MoSbOF9 (P21/c) was studied in hybrid DFT (HSE06), where its theoretical lowest direct bandgap equals 5.68 eV, its theoretical E_gap with SO coupling equals 5.68 eV and its theoretical SOC-corrected minimum direct gap equals 5.68 eV.
Within r2SCAN+U, MnFeTi2O6 (P1) is found to have a theoretical lowest direct bandgap of 2.13 eV.
LiPm2FeO6 (R-3) was studied in hybrid DFT (HSE06) (remark: 4f levels left out), where its theoretical lowest direct bandgap equals 2.73 eV.
CaAgBiF6 (P42nm) was studied in hybrid DFT (HSE06), where its theoretical lowest direct bandgap equals 5.18 eV, its theoretical E_gap with SO coupling equals 4.45 eV and its theoretical SOC-corrected minimum direct gap equals 4.48 eV.
In experiments on SiO2 (P42/mnm), the optical gap is 8.75 eV (single crystal, 290 K, optical absorption threshold). In experiments on SiO2 (quartz, P3121), the band gap is 9.0 eV (approximate). pure-silica chabazite (SiO2) (R-3m) was studied in hybrid DFT (HSE06), where its theoretical lowest direct bandgap equals 7.55 eV and its theoretical E_gap with SO coupling equals 7.55 eV.
Within hybrid DFT (HSE06), ZnMnSiO4 (Cmcm) is found to have a theoretical lowest direct bandgap of 3.38 eV.
K4Na2BiSb (P-6m2) was studied in hybrid DFT (HSE06), where its theoretical lowest direct bandgap equals 0.65 eV, its theoretical E_gap with SO coupling equals 0.16 eV and its theoretical SOC-corrected minimum direct gap equals 0.16 eV.
Within hybrid DFT (HSE06), RbAmW2O8 (C2/c) is found to have a theoretical lowest direct bandgap of 3.50 eV.
Within hybrid DFT (HSE06), CsGdP4O12 (P21/c) is found to have a theoretical lowest direct bandgap of 7.57 eV.
Within DFT (r2SCAN), Y2ZnTiO6 (P21/c) is found to have a theoretical lowest direct bandgap of 3.49 eV.
Within hybrid DFT (HSE06), Gd3IO8 (Cmcm) is found to have a theoretical lowest direct bandgap of 4.08 eV and a theoretical E_gap with SO coupling of 4.08 eV.
Within hybrid DFT (HSE06), ordered PbZr0.5Ti0.5O3 (Cc) is found to have a theoretical lowest direct bandgap of 3.84 eV, a theoretical E_gap with SO coupling of 3.59 eV and a theoretical SOC-corrected minimum direct gap of 3.59 eV.
Rb3AsSe4 (Pnma) was studied in hybrid DFT (HSE06), where its theoretical lowest direct bandgap equals 2.31 eV and its theoretical E_gap with SO coupling equals 2.30 eV.
Within hybrid DFT (HSE06), DyScO2Se (P21/m) (remark: 4f levels left out) is found to have a theoretical lowest direct bandgap of 3.80 eV.
RbLiO (Pnma) was studied in hybrid DFT (HSE06), where its theoretical lowest direct bandgap equals 3.90 eV and its theoretical E_gap with SO coupling equals 3.85 eV.
SrFeNpO5 (C2/c) was studied in hybrid DFT (HSE06), where its theoretical lowest direct bandgap equals 2.05 eV.